Simulation summary

Task: estimate the DFT (PBE) result for Zn₃As₂S₂Cl₈ in C2/m.
Answer: computed band gap 2.41 eV

Q: What does DFT (PBE) give for ilmenite (TiFeO₃)?
A: The density of states within about 0.2 eV of the Fermi level is 0.396 states/eV per atom, the spin polarisation near the Fermi level is -100 % and the largest spin moment on one atom is 3.555 μB.
Experimentally, it has an ordered moment of 4 μB (ilmenite, for Fe).

Task: estimate the DFT (PBE) result for Mn3Ni9Ge4 in P4/mmm.
Answer: net moment 0.76 μB/atom

Task: estimate the DFT (PBEsol) result for Mn2FePtNi4 in Pmm2.
Answer: lattice constant a 3.574 Å, lattice constant b 3.581 Å, lattice constant c 7.156 Å, density 10.80 g/cm³, mean distance to the nearest neighbour 2.490 Å and shortest distance from Fe to its first shell of neighbours 2.471 Å

Q: What does GW (G0W0@PBE) give for orthorhombic GeS in Pnma (-2% uniaxial strain along [001])?
A: The computed smallest direct gap is 1.489 eV.
Experiment gives unstrained GeS (Pnma) a smallest direct gap of 1.6 eV (single crystal, room-temperature absorption).

Task: estimate the PBE+D3(BJ) result for Mo₄SSe₇ in Pm.
Answer: lattice constant a 5.645 Å, lattice constant b 3.261 Å, lattice constant c 12.67 Å, density 6.896 g/cm³, mean distance to the nearest neighbour 2.494 Å and β of the conventional cell 90.01 °

Q: What does DFT (PBE) give for Nb₂CoC₂ (niobium cobalt carbide) in P4/mbm?
A: The largest spin moment on one atom is 0.220 μB.

Task: estimate the DFT (PBE) result for Ti₃VO₈ (titanium vanadium oxide) in P4̄m2 (ε_[001] = -1.6%, uniaxial).
Answer: mean transverse strain 0.449 %

Q: What does DFT (PBE) give for AuSbS₂ in C2/c?
A: The mean electron mass is 0.55 m_e.

Task: estimate the revPBE result for Sn₂CGe in P4̄m2 (under 6 GPa pressure).
Answer: density of states within about 0.2 eV of the Fermi level 0.145 states/eV per atom

Q: What does r2SCAN meta-GGA give for Ge₄S₃Se₅ in C2 (-2% biaxial strain parallel to (001)) (remark: doubtful)?
A: The hole mass (harmonic mean over directions) is 1.656 m_e.

Task: estimate the GFN1-xTB (tight binding) result for SiC in P3m1.
Answer: bulk modulus 201 GPa
Measurements on SiC (cubic, F-43m) find a bulk modulus of 225 GPa.

Task: estimate the DFT-LDA result for Zr₂SnMoTe₈ (zirconium tin molybdenum telluride) in P2/m (remark: not the ground state).
Answer: density of states within about 0.4 eV of the Fermi level 0.567 states/eV per atom and largest spin moment on one atom 0.000 μB

Task: estimate the DFT (PBEsol) result for cubic perovskite KPbCl₃.
Answer: hole mass (harmonic mean over directions) 0.163 m_e, shear modulus (Hill average) 8.76 GPa, Young's modulus (Hill average) 23.56 GPa, elastic constant C11 60.87 GPa and elastic constant C12 7.44 GPa

Task: estimate the r2SCAN meta-GGA result for SrCaNb₂O₆ (strontium calcium niobium oxide) in P4/mmm.
Answer: volume 13.0 Å³/atom

Task: estimate the r2SCAN+D3(BJ)-ATM result for NaMgBO3 in C2/c.
Answer: volume 9.8 Å³/atom
In the lab, it shows a volume of 10.02 Å³/atom (295 K, diffraction).

Q: What does DFT-LDA give for Mo₂SSe₃ in P3m1 (sheared by +3% between the [11̄00] and [112̄0] axes)?
A: The computed band gap is 0.59 eV.

Q: What does GW (G0W0@PBE) give for rock salt AgCl in Fm3̄m (ε_biax = -3% in the (111) plane, all other strains zero)?
A: The computed smallest direct gap is 4.668 eV.
In experiments on unstrained AgCl (Fm-3m), the smallest direct gap is 5.1 eV (roughly, at an unstated temperature, from the absorption edge).

Task: estimate the PET-MAD-S 1.6 (machine-learned potential) result for TaNb₂C₃ (tantalum niobium carbide) in I4/mmm.
Answer: energy of formation -0.71 eV/atom

Q: What does DFT (PBE) give for Hf₂SeSF₄ in P4/mmm?
A: The computed smallest direct gap is 1.293 eV.

Task: estimate the r2SCAN meta-GGA result for HfVO4 in P-4m2 (remark: doubtful: it includes the strain energy of another functional's geometry).
Answer: energy of formation -3.10 eV/atom

Task: estimate the DFT (PBE) result for NaCdAsO₄ in Pnma.
Answer: volume 14.3 Å³/atom
When it is measured, the volume is 13.66 Å³/atom (293 K, diffraction).

Q: What does DFT (PBE) give for TaNb₃O₈ (tantalum niobium oxide) in C2/m?
A: The energy of formation is -2.57 eV/atom.

Task: estimate the MACE-MPA-0 (machine-learned potential) result for the Co-Ti compound CoTi₂ in Fm3̄m.
Answer: volume 15.9 Å³/atom
As measured, CoTi2 (Fd-3m) has a volume of 12.70 Å³/atom (diffraction).